Calculated properties

compound & space group & case & theory & remark & result & measured \\
\hline
MgZrIr₂ & Fm3̄m, #225 & - & PBEsol & - & line resistivity at 8 nm linewidth and 300 K (square cross-section, spin-orbit effects included) 96.7 micro-ohm cm & - \\
Pd₆Pt₉P₂ & R3̄, #148 & - & r2SCAN & - & theoretical density 15.73 g/cc; energy relative to competing phases 33 meV atom⁻¹; atomization energy per atom 5.06 eV atom⁻¹; N(EF) 0.57 per eV per atom & - \\
LiZnI5 & P1 & - & a fit to the RPA's screening (on r2SCAN's bands) & - & screening wavenumber 1.10 Å⁻¹ & - \\
Cs2AgAuS2 & C2/m & - & r2SCAN+rVV10 & - & volume 32.0 Å^3/atom & - \\
Sm₂MoSiO₈ & P1̄, #2 & no spin & r2SCAN & - & volume 12.3 Å^3/atom & - \\
RbSb(BF₄)F₃ & P2₁, #4 & - & r2SCAN & - & magnetization M 0.00 μB per atom & - \\
Li₂PdAs & Fm3̄m, #225 & - & r2SCAN & - & volume 13.6 Å^3/atom & - \\
Ti₅Te₄ & I4/m, #87 & - & r2SCAN, for the best-conducting or the mean polarisation & - & lowest plasmon energy for the electric field along the most conductive direction or averaged over directions 19.09 eV & - \\
K₂Th₂P₃F & R3m, #160 & - & r2SCAN & - & formation energy per atom -1.70 eV atom⁻¹ & - \\
BaPt₂ & Fd3̄m, #227 & wavelength: 633, thickness: 10 & PBE & - & chroma C* 23; fraction of incident solar radiation absorbed by a flat surface 46 %; daylight transmission through a film of thickness 10 nm 27 %; width of the hyperbolic energy window 0.00 eV & - \\
Li₅NCl₂ & R3̄m, #166 & - & r2SCAN & - & formation energy per atom -1.27 eV atom⁻¹ & - \\
Y₂Zr₃O₉ & P1̄, #2 & - & r2SCAN & - & theoretical density 5.69 g/cc; atomization energy per atom 7.43 eV atom⁻¹ & - \\
HgZn4Cl6 & P-4m2 & wavelength: 633, thickness: 10 & r2SCAN & - & CIE a* -7; b* (yellowness/blueness) 31; chroma C* 32; fraction of incident solar radiation absorbed by a flat surface 52 %; daylight transmittance at a film thickness of 10 nm 93 %; width of the hyperbolic energy window 1.10 eV & - \\
NaLi(BF4)2 & P-4 & - & r2SCAN+rVV10 & - & theoretical density 1.83 g/cc; energy relative to competing phases 65 meV atom⁻¹; atomization energy per atom 5.01 eV atom⁻¹ & - \\
D023 HfAl3 & I4/mmm & - & r2SCAN+rVV10 & - & formation energy per atom -0.44 eV atom⁻¹ & formation enthalpy -148 kJ/mol (powder, 300 K, high-temperature direct drop calorimetry) \\
Zr₂RhH & I4/mcm, #140 & - & r2SCAN & - & formation energy per atom -0.62 eV atom⁻¹ & - \\
PbY₂Br₄Cl₄ & C2/m, #12 & - & r2SCAN+rVV10 & without LO-TO splitting & maximum zone-center phonon frequency (no LO-TO splitting) 274 cm-1 & - \\
Ra3Ir4Ge4 & I-43m & - & r2SCAN & - & theoretical density 11.40 g/cc; atomization energy per atom 4.83 eV atom⁻¹; N(EF) 0.66 per eV per atom & - \\
Fe3Rh2Ga & P-3m1 & - & PBE & - & formation energy per atom -0.24 eV atom⁻¹ & - \\
ordered NaMgBr₁.₅Cl₁.₅ & R3, #146 & - & derived from a switching path (energies and Berry phases in r2SCAN) & - & ideal polarisation-reversal field divided by the depolarising field P/ε0 6.94 %; ferroelectric well depth as a proportion of the switching energy barrier 100 % & - \\
TiS₂ (titanium(IV) sulfide) & R3̄m, #166 & - & r2SCAN+D4 & - & magnetization M 0.00 μB per atom & - \\
T2-W₅SiB₂ & - & - & r2SCAN & - & width of the hyperbolic energy window 0.00 eV; chroma C* 14; L* value 84; CIE a* 0.00; b* (yellowness/blueness) 14; lowest plasma energy ħω_p over all polarisations 5.15 eV & - \\
ScWO₃F₃ & R3, #146 & - & G0W0 with spin-orbit coupling & - & theoretical Eg 6.48 eV & - \\
ScWTcOs & Pmma, #51 & - & r2SCAN & - & phonon-limited resistivity at 300 K along the most conductive direction (r2SCAN) 6.41 micro-ohm cm; resistivity anisotropy ρ_max/ρ_min (r2SCAN) 1.46; r2SCAN electron-phonon resistivity at 77 K in the Ziman approximation 0.99 micro-ohm cm; phonon-limited temperature coefficient of resistivity α (r2SCAN, 300 K) 0.371 % per K; Drude momentum relaxation time at T = 300 K calculated with r²SCAN 34.1 fs; plasma energy ħω_p (r2SCAN) 4.45 eV & - \\